Computed values

| formula | symmetry | system | functional | remark | work function Φ [eV] | measured |
|---|---|---|---|---|---|---|
| L11 NiCu | R-3m, no. 166 | (11-20) face, 3.7 Å film | GGA-PBEsol | - | 4.56 | - |
| N3 Nb1 Ti2 | Immm, no. 71 | (001) face, 13.6 Å film | GGA-PBE | - | 3.42 | - |
| As1 Ru1 | Pnma, no. 62 | (001) face, 12.7 Å film | GGA-PBEsol | - | 4.92 | - |
| IrO2 | P42/mnm | (001) surface, 4.7 Å film | GGA-PBEsol | - | 4.85 | - |
| Co1 Ga4 Th1 | Cmcm, no. 63 | (110) face, 11.9 Å film | GGA-PBEsol | - | 3.74 | - |
| N2 Ti1 V1 | P4/mmm, no. 123 | (110) face, 10.3 Å film | GGA-PBEsol | - | 3.46 | - |
| Pt | Fm-3m | (110) surface, 5.6 Å film | LDA | - | 5.84 | work function 5.4 eV ((110) face) |
| Si1 Yb1 | Cmcm, no. 63 | (001) face, 5.8 Å film | GGA-PBEsol | - | 3.47 | - |
| MnP-type PtGe | - | (010) face, 5.6 Å film | GGA-PBE | - | 4.74 | - |
| S2 W1 | - | P substituting for S in a sheet, 1 in 24 | GGA-PBEsol | doubtful | 5.76 | - |
| rock-salt ZrC | Fm-3m | (110) surface, 10.0 Å film | GGA-PBE | - | 3.22 | ZrC (Fm-3m): work function 3.8 eV |
| Au2 Sr1 | P6/mmm, no. 191 | (11-20) face, 9.6 Å film | r2SCAN+rVV10 | - | 3.53 | - |